Li2TaBiO6 in No. 146
functional: r2SCAN+rVV10
hole mass (harmonic mean over directions): 2.133 m_e

Ca2PdO4 in No. 65
functional: LDA
volume: 14 Å³ per atom

Zr3S5Te in No. 156
functional: rVV10
remark: without LO-TO splitting
highest zone-center phonon: 323 cm⁻¹

BaBO3 in No. 1
functional: r²SCAN
remark: without LO-TO splitting
highest zone-center phonon: 1422 cm⁻¹

PdAg3 in No. 139
functional: r²SCAN
resistivity times mean free path, ρλ (along c): 9.797 10⁻¹⁶ Ω m²
energy relative to the Pm-3m structure: 1.66 meV/atom

HfWSi2C4 in No. 156
functional: HSE06
remark: without LO-TO splitting
highest zone-center phonon: 779 cm⁻¹

bismuth oxytelluride in No. 139, under biaxial strain of -0.8% in the (110) plane
functional: r²SCAN
lattice constant a: 3.982 Å
lattice constant c: 12.69 Å
density: 9.532 g/cm³
mean distance to the nearest neighbour: 2.551 Å
shortest distance from O to its first shell of neighbours: 2.337 Å
longest distance from O to its first shell of neighbours: 2.337 Å
lab value: unstrained Bi2O2Te (tetragonal layered, I4/mmm): a = 3.98, c = 12.7 Å

Cu3Au-type Mn3Ge, under biaxial strain of +2% in the (001) plane
functional: PET-OMat-S (machine-learned potential)
lowest optical phonon at the zone centre (negative if imaginary): 184.9 cm⁻¹